Simulation summary

We ran r²SCAN on orthorhombic In₂Al₃As₄Sb (#44) and found that its isotropic aggregate V_S is 2.763 km s⁻¹ and its Debye temperature from elastic wave velocities is 307.9 K. When tetragonal zirconium molybdenum silicide Zr₂MoSi₂ (#127) is calculated with MS2 (remark: doubtful: it includes the strain energy of another functional's geometry), the formation energy from the elements is -0.76 eV per atom. We ran DD-RSH-CAM+SOC on triclinic C₈H₆Br₄ (#2) (under 6 GPa pressure) and found that its calculated E_g is 4.66 eV. We ran MACE-MPA-0 (machine-learned potential) on orthorhombic perovskite CaZrO₃ and found that its volume per atom is 13.4 A^3/atom. In experiments on it, the volume is 12.87 Å³/atom (diffraction). When cubic strontium scandium silver oxide Sr₂ScAgO₆ (#225) is calculated with PBEsol (remark: doubtful), the electron effective mass m* is 0.43 mₑ. We ran AM05 on Mn3CoPtNi (P4mm) and found that its near-Fermi-level density of states (DOS, window half-width ≈ 0.2 eV) is 0.657 states/eV per atom, its spin polarization near E_F is 18.68 % and its maximum spin magnetic moment on a single atom is 3.569 μ_B. When Nb5Ga2C3 (R-3m) is calculated with MACE-MPA-0 (machine-learned potential), the arithmetic mean of the Voigt and Reuss shear moduli is 100.2 GPa, the Hill-averaged Young's modulus is 257.7 GPa, the single-crystal elastic constant C11 is 317.6 GPa, the single-crystal elastic constant C12 is 132.2 GPa, the single-crystal elastic constant C13 is 149.4 GPa and the single-crystal elastic constant C33 is 308.1 GPa. When monoclinic LuHOSe (#11) is calculated with PBEsol (remark: without LO-TO splitting), the top zone-centre optical mode is 3441 1/cm. When orthorhombic Ti-Co-Ni-Al compound Ti₂Co₃NiAl₁₀ (#38) (uniaxial [010] strain of -1.6%) is calculated with EAM (force field) (remark: doubtful: it relaxed to a cell whose proportions differ from the given one's by over 8%), the energy difference ΔE with respect to the unstrained lattice is 1.336 meV/atom and the uniaxial stress (tension positive) is -1.780 GPa. When monoclinic La₈Sb₂Te₄SeS (#12) is calculated with optB88-vdW, the calculated E_g is 0.00 eV. We ran SevenNet-0 (machine-learned potential) on monoclinic Y-Mn-Zn compound YMn₃Zn₉ (#12) (remark: not the ground state; without LO-TO splitting) and found that its top zone-centre optical mode is 221 1/cm. We ran MACE-MPA-0 (machine-learned potential) on HfGaB4 (Immm) and found that its bulk modulus is 190 GPa. When NaCu3ZrSe2S2 (Cmm2) is calculated with r2SCAN0+SOC, the calculated E_g is 3.51 eV. When monoclinic hafnium gallium sulfide Hf₄Ga₂S (#12) is calculated with LDA, the near-Fermi-level density of states (DOS, window half-width ≈ 0.2 eV) is 0.623 states/eV per atom. We ran MACE-MPA-0 (machine-learned potential) on trigonal tantalum iron silver oxide TaFeAgO₆ (#149) and found that its lowest zone-centre optic mode frequency (negative when imaginary) is 79.06 1/cm. When monoclinic C₃H₅AuClN (#11) is calculated with revPBE0, the calculated minimum direct energy gap is 5.801 eV. We ran PET-MAD-S 1.6 (machine-learned potential) on orthorhombic potassium gold zirconium telluride K₂Au₂ZrTe₄ (#21) and found that its volume per atom is 32.6 A^3/atom. When tetragonal Fe₂WCSn (#123) is calculated with rMGGAC, the magnetic moment per atom is 0.81 μ_B/atom. When AlO (Imm2) (-2% biaxial strain in the (010) plane) is calculated with LAK, the calculated E_g is 2.67 eV. We ran vdW-DF3-opt2 on hexagonal Na-Mg compound NaMg₅ (#191) and found that its bulk modulus is 25 GPa. When tetragonal Ti-V-In compound Ti₄VIn₃ (#139) (uniaxial [100] strain of +3%) is calculated with r2SCAN+SOC, the volume per atom is 18.0 A^3/atom. When orthorhombic C₃H₃BrO₂ (#36) (under 4 GPa pressure) is calculated with HSE06+D3, the calculated E_g is 3.89 eV. When hexagonal niobium sulfide NbS (#187) (under biaxial strain of -2% in the (101̄0) plane) is calculated with PBEsol, the volume per atom is 14.8 A^3/atom. In the lab, unstrained NbS (P-6m2) shows a volume of 15.55 Å³/atom (diffraction). When tetragonal Ga₃SbAs₂ (#119) is calculated with HSE06, the calculated E_g is 0.90 eV. When orthorhombic Ta-Co compound TaCo (#63) is calculated with HSE06, the near-Fermi-level density of states (DOS, window half-width ≈ 0.2 eV) is 0.232 states/eV per atom, the ⟨v_F⟩ is 3.415 10⁵ m/s, the arithmetic mean of the Voigt and Reuss shear moduli is 119.9 GPa, the Hill-averaged Young's modulus is 311.1 GPa, the ν_VRH is 0.297 and the polycrystalline longitudinal elastic wave velocity v_l is 5.394 km s⁻¹. We ran PBEsol on tetragonal Co-Fe-Ni compound CoFe₃Ni₄ (#123) and found that its formation energy from the elements is -0.04 eV per atom. When tetragonal Al-W compound AlW₇ (#123) is calculated with EAM (force field) (remark: without LO-TO splitting), the top zone-centre optical mode is 307 1/cm. We ran PET-OMAD-S (machine-learned potential) on Hg5S3Se2 (Cm) (+0.8% uniaxial strain along [010]) and found that its volume per atom is 26.7 A^3/atom. We ran CHGNet 0.3.0 (machine-learned potential) on triclinic Zn₂Ge₂PAs₃ (#1) (uniaxial [100] strain of -2%) and found that its volume per atom is 22.9 A^3/atom. We ran MACE-MPA-0 (machine-learned potential) on NaScTa2O6 (Fm-3m) and found that its lowest zone-centre optic mode frequency (negative when imaginary) is -269.7 1/cm. When trigonal titanium oxide Ti₆O (#163) (biaxially strained by +3.6% in the (101̄0) plane, cell otherwise fixed) is calculated with SevenNet-0 (machine-learned potential), the energy difference ΔE with respect to the unstrained lattice is 32.96 meV/atom and the average in-plane stress (tensile positive) is 8.805 GPa. We ran PET-MAD-S 1.6 (machine-learned potential) on rhombohedral Ti₂V₂C₃N (#166) and found that its single-crystal elastic constant C44 is 194.2 GPa, its ν_VRH is 0.224, its polycrystalline longitudinal elastic wave velocity v_l is 9.220 km s⁻¹, its isotropic aggregate V_S is 5.502 km s⁻¹ and its Debye temperature from elastic wave velocities is 858.8 K. Experiment gives Ti2V2C3N (alloy, Fm-3m) a Poisson's ratio of 0.2 (sound velocity).